Calculated properties

compound & symmetry & system & method & remark & highest zone-center phonon frequency [cm-1] & experiment \\
\hline
WMo3S8 & P-6m2 & - & rVV10 & without LO-TO splitting & 446 & - \\
monoclinic TiPtPd2Si4 (titanium platinum palladium silicide) & Pm & - & DFT-PBE & doubtful: it relaxed to a cell whose proportions differ from the given one's by over 8%; without LO-TO splitting & 384 & - \\
calcite-type AlBO3 & - & +3% (0001) biaxial strain & DFT-PBEsol & without LO-TO splitting & 1182 & - \\
orthorhombic GeO2SiSr6 & Imm2 & - & SevenNet-l3i5 (machine-learned potential) & without LO-TO splitting & 272 & - \\
tetragonal ZrTiO4 (zirconium titanium oxide) & I-4m2 & under uniaxial strain of +3% in the [001] direction & DFT-PBE & without LO-TO splitting & 643 & unstrained ZrTiO4 (zirconium titanate, Zr/Ti disordered, Pbcn): highest zone-centre phonon 790 cm⁻¹ (powder, Raman spectroscopy) \\
trigonal Se & P3221 & - & r²SCAN+D3(BJ) & without LO-TO splitting & 232 & highest zone-centre phonon 237 cm⁻¹ (trigonal, A1 Raman) \\
rhombohedral CuAuTe2 (copper gold telluride) & R-3m & same cell size and shape as CuSbTe2 & PET-OMat-S (machine-learned potential) & without LO-TO splitting & 87 & - \\
C11b NbSi2 & I4/mmm & +1% biaxial strain in the (001) plane, other dimensions held & DFT (LDA) & without LO-TO splitting & 332 & - \\
monoclinic Al4As2PSb & Cm & same cell size and shape as Ga4PAs2Sb & PET-MAD-S 1.6+D3(BJ) (machine-learned potential) & without LO-TO splitting & 421 & - \\
orthorhombic O4SiSn & Cmmm & - & DFT-PBEsol & without LO-TO splitting & 826 & - \\
tetragonal Ta-Ir compound TaIr & P4/mmm & - & DFT-r2SCAN & without LO-TO splitting & 177 & - \\
BNO2 & - & freestanding sheet, εyy = +1%, other strain components zero, y in-plane and ⊥ shortest lattice vector & rev-vdW-DF2 & without LO-TO splitting & 1284 & - \\
trigonal GaInSSe & P3m1 & +3.6% (0001) biaxial strain & MACE-MPA-0+D3(BJ) (machine-learned potential) & without LO-TO splitting & 273 & - \\
rhombohedral MgN2Si & R3m & same cell size and shape as MgGeN2 & DFT-r2SCAN & without LO-TO splitting & 1001 & unstrained MgN2Si (wurtzite-derived orthorhombic, Pna21): highest zone-centre phonon 1026 cm⁻¹ (powder, Raman) \\
tetragonal W-Ni compound WNi & P4/mmm & - & PET-OMat-S (machine-learned potential) & without LO-TO splitting & 218 & - \\
tetragonal Ge3Si & P-4m2 & under uniaxial strain of +0.75% in the [100] direction & DFT-PBE & without LO-TO splitting & 383 & - \\
tetragonal Al2AsP & P-4m2 & [100]–[001] shear strain: +5.4% & DFT (LDA) & without LO-TO splitting & 427 & - \\
orthorhombic KScTi2O6 (potassium scandium titanium oxide) & Amm2 & - & MACE-MPA-0 (machine-learned potential) & without LO-TO splitting & 790 & - \\
TaZrTi2N4 & C2/m & - & SevenNet-l3i5 (machine-learned potential) & without LO-TO splitting & 572 & - \\
LiTa3O8 & Pmmn & - & SevenNet-l3i5 (machine-learned potential) & without LO-TO splitting & 977 & - \\
monoclinic BiGaIn2Sb2 & Cm & - & DFT-PBE & without LO-TO splitting & 192 & - \\
NbSe2 (niobium selenide) & - & freestanding sheet, biaxial strain ε∥ = +1.5% & DFT-r2SCAN & without LO-TO splitting & 282 & - \\
trigonal Cu2InGaO4 (copper indium gallium oxide) & P-3m1 & [1-100]–[0001] shear strain: +3.38% & DFT (LDA) & without LO-TO splitting & 754 & - \\
hexagonal ThCo2H2 (thorium cobalt hydride) & P6/mmm & - & SevenNet-0 (machine-learned potential) & without LO-TO splitting & 694 & - \\
anatase O2Ti & I4_1/amd & - & DFT-PBE & without LO-TO splitting & 602 & highest zone-centre phonon 639 cm⁻¹ (anatase, powder, Raman) \\
InF3 & Pm-3m & - & MACE-MPA-0+D3(BJ) (machine-learned potential) & without LO-TO splitting & 521 & - \\
orthorhombic SSe3TeZn5 & Imm2 & (001) biaxial strain, ε∥ = +1.6%, ε⊥ = 0 & DFT-PBE & without LO-TO splitting & 265 & - \\
RhAg3Sn4 & P2/m & - & PET-OMAD-S (machine-learned potential) & without LO-TO splitting & 218 & - \\
tetragonal BInP2 & P-4m2 & - & PET-MAD-S 1.6 (machine-learned potential) & without LO-TO splitting & 660 & - \\
LiInCl4 (lithium indium chloride) & - & freestanding sheet & SevenNet-l3i5 (machine-learned potential) & without LO-TO splitting & 313 & - \\
Lu & P63/mmc & - & MACE-MPA-0 (machine-learned potential) & without LO-TO splitting & 71 & - \\
cubic BaO3Sn & Pm-3m & under uniaxial strain of +1% in the [111] direction & DFT-PBEsol & without LO-TO splitting & 607 & BaO3Sn (cubic perovskite, Pm-3m): highest zone-centre phonon 723 cm⁻¹ (single crystal, LO3 mode, flux-grown, far-IR spectroscopy) \\